First-principles data

Fe7Ge4 in P-6m2; DFT-LDA; net magnetic moment 1.1 μB/atom
monoclinic V₃Se₄ in C2/m, #12, biaxially strained by +1% in the (001) plane; DFT (PBEsol); lattice constant a 13.21 Å; lattice constant b 3.375 Å; lattice constant c 6.077 Å; density 6.388 g/cm³; mean distance to the nearest neighbour 2.470 Å; shortest distance from V to its first shell of neighbours 2.421 Å; vs experiment: V3Se4 (C2/m): a = 13.247, b = 3.463, c = 6.204 Å (single crystal, single-crystal structure refinement, on the paper's own axes)
monoclinic Co₅PdNi in Cm, #8, biaxially strained by -1% in the (001) plane; DFT (PBE); volume 11 Å³/atom
CdZnSeTe in Pmm2; Stillinger-Weber (force field); volume 28 Å³/atom
cubic Co₂MoAl in Fm3̄m, #225; PW91; net magnetic moment 0.7 μB/atom
cubic CsCaH₃ in Pm3̄m, #221, biaxially strained by +2% in the (111) plane; GW (G₀W₀@PBE); computed smallest direct gap 5.358 eV
rhombohedral MgCoO₂ in R3̄m, #166, at 8 GPa; PW91; net magnetic moment 0.8 μB/atom
orthorhombic NiCdGa₄Bi₄ in C222, #21; DFT (PBEsol); lattice constant a 6.512 Å; lattice constant b 11.65 Å; lattice constant c 6.312 Å; density 8.916 g/cm³; mean distance to the nearest neighbour 2.704 Å; shortest distance from Ni to its first shell of neighbours 2.626 Å
monoclinic ScInGaN₃ in Cm, #8; PET-OMAD-S (machine-learned potential); volume 14 Å³/atom
rhombohedral RuFe₃Si₄ in R3, #146; PET-OMat-S (machine-learned potential); shear modulus (Hill average) 117.3 GPa; Young's modulus (Hill average) 296.3 GPa; elastic constant C11 365.2 GPa; elastic constant C12 128.2 GPa; elastic constant C13 122.4 GPa; elastic constant C33 402.8 GPa
rhombohedral ordered MgPbTe₀.₅Se₁.₅ in R3m, #160; PET-OMat-S (machine-learned potential) (remark: without LO-TO splitting); highest zone-center phonon frequency 274 cm-1
tetragonal RbLaSn₂O₆ in P4/mmm, #123, biaxially strained by +0.75% in the (100) plane; HSE06@PBE; computed smallest direct gap 3.357 eV
BaSrPb2O6 in Fm-3m; DFT (PBEsol) (remark: doubtful); longitudinal speed of sound in a polycrystal 5.079 km/s; transverse speed of sound in a polycrystal 2.822 km/s; elastic Debye temperature 375.3 K
2H-WTe₂; DFT-LDA; computed smallest direct gap 1.060 eV
trigonal C₃Si in P3m1, #156, [0001]–[11̄00] shear strain: +3.6%; HSE06@PBE; computed smallest direct gap 4.619 eV
monoclinic CoNi₃GeSi₃ in Pm, #6; DFT (PBEsol); formation energy -0.5 eV/atom